Computed values

When AgNiIn$_{2}$ (P3m1) is calculated with r²SCAN, the computed energy gap is 0.0 eV.
When Sb (Im-3m) (at 4 GPa) is calculated with HSE06, the computed energy gap is 0.0 eV. Experiment gives Sb (amorphous) at ambient pressure a band gap of 0.1 eV.
When In$_{3}$B$_{3}$N$_{4}$P$_{2}$ (Amm2) (same cell size and shape as In$_{3}$B$_{3}$N$_{4}$As$_{2}$) is calculated with rev-vdW-DF2, the computed energy gap is 0.0 eV.
When SrSbS4 (P-1) (+3% biaxial strain in the (001) plane, other dimensions held) is calculated with LDA, the computed energy gap is 0.8 eV.
When In6WO12 (R-3) is calculated with PBEsol, the computed energy gap is 2.0 eV.
We ran HISS on CaAgZnSi2 (I-4m2) and found that its computed energy gap is 0.0 eV.
When Mo$_{3}$VS$_{2}$Se$_{6}$ (Pm) ((001) biaxial strain, ε = +2.4%) is calculated with rev-vdW-DF2, the computed energy gap is 0.0 eV.
We ran WC on CdAg$_{3}$ (Pm-3m) and found that its computed energy gap is 0.0 eV.
When Hf5W2 (R-3m) is calculated with HSE06, the computed energy gap is 0.0 eV.
We ran HSE06 on Cd$_{2}$Zn$_{4}$Se$_{3}$Te$_{3}$ (P3m1) and found that its computed energy gap is 0.9 eV.
When ScTiPbN (P-3m1) (P-3m1 order with 17% unlike pairs) is calculated with TM, the computed energy gap is 0.0 eV.
When Ruddlesden–Popper Sr$_{3}$Ti$_{2}$O$_{7}$ ((110) biaxial strain, ε = -4.5%) is calculated with PBEsol, the computed energy gap is 1.8 eV. Measurements on unstrained Sr3Ti2O7 (I4/mmm) find a band gap of 3.44 eV (powder, 295 K, diffuse reflectance).